Simulation summary

## YPd6Sn intermetallic (space group Fm-3m)
DFT (LDA) results
formation energy: -0.70 eV per atom

## copper indium zirconium sulfide (CuInZrS3) (space group Pnma), elements: metals
DFT (r2SCAN) results
energy of the cheapest swap of two unlike atoms: 1.57 eV

## (21-3)-oriented Hf2Ta4Rh5Ir2Sb7 surface (space group P1)
DFT (r2SCAN) results
remark: may be polar
surface energy: 1.77 J/m²

## lanthanum zirconium arsenide (LaZrAs2) (space group R-3m)
DFT (r2SCAN) results
formation energy: -1.55 eV per atom

## magnesium copper silicide (Mg6Cu16Si7) (space group Fm-3m)
DFT-PBEsol results
formation energy: -0.22 eV per atom

## hafnium thallium gallium nitride (Hf4Tl2GaN2) (space group P-6m2)
DFT (r2SCAN) results
magnetic moment: 0.00 μB per atom

## tungsten boride (W3B) (space group Cmcm)
DFT (r2SCAN) results
volume: 13.3 Å³ per atom

## Bi3Ge3O11 (space group Pn-3)
DFT (r2SCAN) results
remark: the magnetic order is undecided
largest atomic moment: 0.06 μB
magnetisation: 0.03 T
size of the spin polarisation at Fermi level: 44 %
lead of parallel spins over the best other order: 1 meV per magnetic atom

## Mn2Co5Ir13 intermetallic (space group P3m1)
DFT (r2SCAN) results
remark: the magnetic order is undecided
largest atomic moment: 3.41 μB
magnetisation: 0.54 T
size of the spin polarisation at Fermi level: 2 %
lead of parallel spins over the best other order: -22 meV per magnetic atom

## Ag2Ni2Mo3O12 (space group P212121), elements: metals
r2SCAN+U results
energy of the cheapest swap of two unlike atoms: 0.35 eV

## SnSe2 (tin(IV) selenide) (space group P6_3mc)
r2SCAN+rVV10 results
density: 5.82 g/cm³
energy above competing phases: 53 meV/atom
cohesive energy: 3.32 eV/atom
lab value: SnSe2 (P-3m1): cohesive energy 3.03 eV per atom (heats of formation); SnSe2 (trigonal, P-3m1): density 6.01 g/cm³

## K8Tl3MgNbO3F12 (space group I4mm)
hybrid DFT (HSE06) results
calculated least direct gap: 3.98 eV

## WAs2O7 (space group C2)
r2SCAN+U results
bulk modulus: 26 GPa

## (211)-oriented L12 Ni3Ge surface
DFT (r2SCAN) results
work function: 4.64 eV

## manganese silicide (Mn8Si) (space group Fmm2)
DFT (r2SCAN) results
density: 6.39 g/cm³
energy above competing phases: 52 meV/atom
cohesive energy: 3.46 eV/atom
states at Fermi level: 0.65 per eV per atom

## strontium zinc germanide (SrZnGe) (space group P6_3/mmc)
DFT (r2SCAN) results
density: 5.08 g/cm³
energy above competing phases: 15 meV/atom
cohesive energy: 3.00 eV/atom
states at Fermi level: 0.23 per eV per atom

## lanthanum gadolinium uranium oxide (LaGdUO6) (space group P-3m1)
DFT (r2SCAN) results
bulk modulus: 167 GPa

## Mn3PtO4(OH)8 (space group P-1)
r2SCAN+rVV10 results
bulk modulus: 111 GPa

## cesium silver yttrium chloride (Cs2AgYCl6) (space group Fm-3m)
a fit to the RPA's screening (on r2SCAN's bands) results
inverse range of the screening: 1.26 Å⁻¹

## potassium scandium indium selenide (K2Sc3InSe6) (space group C2/m)
DFT (r2SCAN) results
magnetic moment: 0.00 μB per atom

## rhombohedral tungsten disulphide
r2SCAN+D4 results
volume: 18.2 Å³ per atom
lab value: volume 17.74 Å³/atom (diffraction)

## vanadium tungsten carbide (VWC2) (space group P6_3/mmc), (20-23) surface
DFT (r2SCAN) results
surface energy: 2.89 J/m²

## Hf2TaO2N (space group Amm2)
DFT (r2SCAN) results
formation energy: -2.30 eV per atom

## Na3CuMgMo3O12 (space group Ia-3)
DFT (r2SCAN) results
density: 4.10 g/cm³
energy above competing phases: 28 meV/atom
cohesive energy: 5.13 eV/atom

## Nb4O5N3 (space group Cm)
DFT (r2SCAN) results
bulk modulus: 173 GPa

## (11-20)-oriented C40 HfSn2 surface
DFT (r2SCAN) results
surface energy: 1.18 J/m²

## lithium beryllium phosphide (LiBeP) (space group P4/nmm)
r2SCAN+rVV10 results
density: 2.01 g/cm³
energy above competing phases: -127 meV/atom
cohesive energy: 3.68 eV/atom
lab value: density 1.98 g/cm³ (anti-PbFCl type)

## MgFe7Sc15InS32 (space group R3m)
DFT (r2SCAN) results
density: 3.17 g/cm³
cohesive energy: 5.10 eV/atom

## thorium ruthenium indium hydride (ThRuInH2) (space group P6_3/mmc), (10-12) surface, another cut
DFT-PBEsol results
surface energy: 1.11 J/m²

## TmMg2 (space group P63/mmc)
DFT (r2SCAN) results
bulk modulus: 47 GPa

## hafnium tantalum silicide (HfTaSi) (space group Pnma), (102) surface
DFT (r2SCAN) results
surface energy: 2.63 J/m²

## NaLa2Al3Hf2O12 (space group I4_1/acd)
hybrid DFT (HSE06) results
formation energy: -3.33 eV per atom